Simulation summary

When tetragonal MgH2 (at 4.5 GPa) is calculated with TM, the calculated band gap is 3.98 eV. We ran HISS on Y2Zn3Al in Cm and found that its calculated band gap is 0.00 eV. We ran GW (G₀W₀@r2SCAN) on In6GaP4As3 in R3m and found that its calculated band gap is 0.86 eV. When h-BN in P63/mmc is calculated with HSE12s, the calculated band gap is 5.68 eV. In the lab, it shows a band gap of 6.4 eV (hexagonal, approximate). When MnZn2CoSe4 in P-42m (+0.75% uniaxial strain along [001]) is calculated with HSE06 hybrid DFT, the calculated band gap is 1.90 eV. When CaNiCu2 in R3m is calculated with TASK, the calculated band gap is 0.00 eV. We ran DD-RSH-CAM on KTaO3 in Pm-3m (+5.4% shear strain between [001] and [110]) and found that its calculated band gap is 4.47 eV. Experimentally, unstrained KTaO3 (Pm-3m) has a band gap of 3.6 eV (powder, diffuse reflectance absorption spectroscopy). When Cu2Al5 in C2/m is calculated with HSE06 hybrid DFT, the calculated band gap is 0.00 eV. When Zr5Hg in P4/mmm is calculated with HISS, the calculated band gap is 0.00 eV. When La3Tl3Se2STe3 in Cm is calculated with HSE06 hybrid DFT, the calculated band gap is 2.02 eV. When Mg3Te2S in Cc (+0.75% biaxial strain in the (001) plane) is calculated with HSE06 hybrid DFT, the calculated band gap is 3.08 eV. When BaCu2AsP in I4mm (on the lattice of BaRh2AsP) is calculated with rSCAN, the calculated band gap is 0.00 eV. We ran HSE06 hybrid DFT on GeSi2 in P-3m1 (at 1.5 GPa) and found that its calculated band gap is 1.09 eV. We ran HSE06 hybrid DFT on La2Cr2O3Se2 in I4/mmm (remark: not the ground state; doubtful) and found that its calculated band gap is 1.09 eV. When Ga2Al3P3As2 in Imm2 (at 2 GPa) is calculated with RS-DDH, the calculated band gap is 2.08 eV. We ran PBEsol+DMFT on Ru5Ni in P4/mmm (on the lattice of Fe5Ni) and found that its calculated band gap is 0.00 eV. When MgCd2ZnSe4 in R3m is calculated with HSE06 hybrid DFT, the calculated band gap is 1.86 eV. When Sn3Ge4C in P3m1 is calculated with r2SCAN+D3(BJ), the calculated band gap is 0.00 eV. When RbKNb2O6 in I4mm is calculated with DFT (PBEsol), the calculated band gap is 1.55 eV. We ran DFT (PBEsol) on Mo2Zn2C in P63/mmc and found that its calculated band gap is 0.00 eV. We ran r2SCAN meta-GGA on CsBrCl2 in R-3m and found that its calculated band gap is 2.72 eV. When Pb2HfZrO6 in R3 is calculated with mBEEF (remark: doubtful: it relaxed to a cell whose proportions differ from the given one's by over 8%), the calculated band gap is 3.29 eV. When InCrO2 in R-3m (+1% biaxial strain in the (11-20) plane) is calculated with HSE06 hybrid DFT (remark: doubtful), the calculated band gap is 0.63 eV. When YIn5Bi2O14 in C2/m is calculated with evGW@r2SCAN, the calculated band gap is 1.65 eV.